{"formula": "PtZrS2Se2", "case": "two-dimensional crystal", "xc": "HSE03", "electron affinity [eV]": 4.8}
{"formula": "GaIn3S4", "case": "two-dimensional crystal", "xc": "DFT (PBE)", "remark": "doubtful", "electron affinity [eV]": 4.4}
{"formula": "Ti2VTa2C5", "sg": "R-3m", "xc": "DFT (PBEsol)", "density of states within about 0.2 eV of the Fermi level [states/eV per atom]": 0.337, "shear modulus (Hill average) [GPa]": 218.6, "Young's modulus (Hill average) [GPa]": 529.5, "elastic constant C11 [GPa]": 593.0, "elastic constant C12 [GPa]": 150.7, "elastic constant C13 [GPa]": 176.9}
{"formula": "TeGeO4", "sg": "Cmmm", "xc": "DFT (PBEsol)", "remark": "without LO-TO splitting", "top optical phonon [cm-1]": 684}
{"formula": "SnFeMo", "sg": "P6_3/mmc", "xc": "DFT (PBEsol)", "net moment [μB/atom]": 0.0}
{"formula": "GeSi3", "sg": "C2/m", "xc": "r2SCAN meta-GGA", "volume [Å³/atom]": 21}
{"formula": "ScYTi2O6", "sg": "P3m1", "xc": "DFT (PBE)", "density [g/cm³]": 4.739, "mean distance to the nearest neighbour [Å]": 2.110, "lattice constant a [Å]": 3.418, "lattice constant c [Å]": 11.28, "mean distance from the Ti site to its 7 nearest neighbours [Å]": 2.215}
{"formula": "Cs2TiCl6", "sg": "Fm-3m", "xc": "r2SCAN meta-GGA", "volume [Å³/atom]": 31, "experimental value": "volume 29.64 Å³/atom (diffraction)"}
{"formula": "TiWS2Se2", "sg": "P-6m2", "xc": "GFN1-xTB (tight binding)", "lowest optical phonon at the zone centre (negative if imaginary) [cm⁻¹]": 15.82}
{"formula": "V12AlGe3", "sg": "Pmmm", "xc": "DFT (PBE)", "largest spin moment on one atom [μB]": 0.000}
{"formula": "Pt3NbS4Se4", "sg": "P3m1", "xc": "LDA (VWN)", "density of states within about 0.4 eV of the Fermi level [states/eV per atom]": 0.593}
{"formula": "MoC2", "sg": "P6_3/mmc", "xc": "DFT (PBEsol)", "energy of formation [eV/atom]": 0.9}
{"formula": "NiIrTi2Si2", "sg": "Pmn2_1", "case": "+3% (100) biaxial strain, out-of-plane dimension fixed", "xc": "DFT-LDA", "density of states within about 0.4 eV of the Fermi level [states/eV per atom]": 0.698}
{"formula": "W2MoO9", "sg": "P4/mmm", "case": "at 2 GPa", "xc": "r2SCAN meta-GGA", "change in volume [%]": -0.794}
{"formula": "PbZnO2", "sg": "P4mm", "case": "uniaxial strain ε = -3% along [100]", "xc": "rev-vdW-DF2", "volume [Å³/atom]": 16}
{"formula": "BiSbTe3", "case": "two-dimensional crystal", "xc": "r2SCAN meta-GGA", "ionization energy [eV]": 5.4}
{"formula": "InGa5N6", "sg": "P3m1", "case": "+0.5% biaxial strain parallel to (0001)", "xc": "DFT (PBE)", "calculated smallest direct gap [eV]": 0.711}
{"formula": "MgCu4Si", "sg": "P-6m2", "case": "P = 10 GPa", "xc": "r2SCAN meta-GGA", "volume [Å³/atom]": 12}
{"formula": "TaZrSe4", "sg": "P-3m1", "xc": "PBE+D3(BJ)", "density of states within about 0.2 eV of the Fermi level [states/eV per atom]": 0.431, "Drude plasma energy (mean over directions) [eV]": 3.239, "Drude plasma energy (in the basal plane) [eV]": 3.931, "Drude plasma energy (along c) [eV]": 0.756, "resistivity times mean free path, ρλ (mean over directions) [10⁻¹⁶ Ω m²]": 22.40, "resistivity times mean free path, ρλ (in the basal plane) [10⁻¹⁶ Ω m²]": 15.20}
{"formula": "BiSbSeTe2", "case": "two-dimensional crystal", "xc": "DFT (PBEsol)", "mean electron mass [m_e]": 0.09}
{"formula": "InAlO3", "sg": "R3c", "xc": "HSE06 hybrid DFT", "calculated band gap [eV]": 4.1}
{"formula": "SnGeSb4Te8", "sg": "R-3m", "xc": "rVV10", "volume [Å³/atom]": 33}
{"formula": "Al3TeSeS", "case": "two-dimensional crystal", "xc": "revPBE", "remark": "doubtful: it includes the strain energy of another functional's geometry", "energy of formation [eV/atom]": -0.6}
{"formula": "MnO", "sg": "I-4m2", "case": "-0.75% biaxial strain parallel to (001)", "xc": "rigid-ion Morse (force field)", "mean in-plane stress, positive in tension [GPa]": 0.216}
{"formula": "Ag2LiSb", "sg": "Fm-3m", "xc": "DFT-LDA", "remark": "doubtful: it includes the strain energy of another functional's geometry", "energy of formation [eV/atom]": -0.2}
{"formula": "hcp Cd", "sg": "P63/mmc", "xc": "DFT (PBEsol)", "volume [Å³/atom]": 21, "experimental value": "volume 21.59 Å³/atom (diffraction)"}
{"formula": "Li2HCl", "sg": "R-3m", "case": "+3% uniaxial strain along [1-100], other dimensions held", "xc": "DFT (PBEsol)", "mean distance to the nearest neighbour [Å]": 2.296, "shortest distance from H to its first shell of neighbours [Å]": 2.245, "longest distance from H to its first shell of neighbours [Å]": 2.326}
{"formula": "Cu3Au-type Cu3Pd", "case": "+2% (111) biaxial strain, out-of-plane dimension fixed", "xc": "WC", "density of states within about 0.2 eV of the Fermi level [states/eV per atom]": 0.373, "mean Fermi velocity [10⁵ m/s]": 6.311, "energy relative to the unstrained cell [meV/atom]": 9.514, "mean in-plane stress, positive in tension [GPa]": 7.070}
{"formula": "AlGaInScO6", "sg": "R3", "case": "-3% biaxial strain parallel to (0001)", "xc": "DFT (PBE)", "calculated band gap [eV]": 3.4}
{"formula": "In2Ni4MnSc", "sg": "R-3m", "case": "+0.75% biaxial strain parallel to (0001)", "xc": "DFT (PBE)", "net moment [μB/atom]": 0.5}
{"formula": "Al2LuLaO6", "sg": "P-3m1", "xc": "DFT (PBE)", "remark": "doubtful", "lattice constant c [Å]": 11.43, "mean distance from the Lu site to its 6 nearest neighbours [Å]": 2.256}
{"formula": "Ti2SrBaO6", "sg": "Amm2", "case": "+0.5% biaxial strain parallel to (010)", "xc": "DFT (PBEsol)", "mean electron mass [m_e]": 0.64}